{"compound": "TaSe2", "space_group": "R-3m", "method": "rVV10", "volume [Å³/atom]": 23, "experiment": "TaSe2 (P63/mmc): volume = 21.67 Å³/atom (diffraction)"}
{"compound": "tetragonal AgBaRbSe4V", "space_group": "I-4", "method": "HSE06 hybrid DFT", "net moment [μB/atom]": 0.1}
{"compound": "MgPtCu2", "space_group": "P4/mmm", "method": "r2SCAN meta-GGA", "energy of formation [eV/atom]": -0.4}
{"compound": "monoclinic BiFO2Pb", "space_group": "P21/m", "system": "+0.75% axial strain in the [001] direction", "method": "DFT (PBEsol)", "lowest optical phonon at the zone centre (negative if imaginary) [cm⁻¹]": 57.29, "mean electronic relative permittivity": 5.068, "long-wavelength refractive index (mean over directions)": 2.251}
{"compound": "ZnMg3SeTe3", "space_group": "Pmm2", "method": "r²SCAN+rVV10", "mean electron mass [m_e]": 0.21}
{"compound": "LiYRhSb", "space_group": "F-43m", "method": "r2SCAN meta-GGA", "lattice constant a [Å]": 6.622, "density [g/cm³]": 7.332, "mean distance to the nearest neighbour [Å]": 2.867}
{"compound": "Sr3MoO6", "space_group": "C2/m", "system": "on the lattice of Ba3MoO6", "method": "DD-RSH-CAM", "theoretical smallest direct gap [eV]": 4.772}
{"compound": "Rh3Pt6Zn2Cd", "space_group": "C2/m", "method": "DFT (PBEsol)", "bulk modulus [GPa]": 242}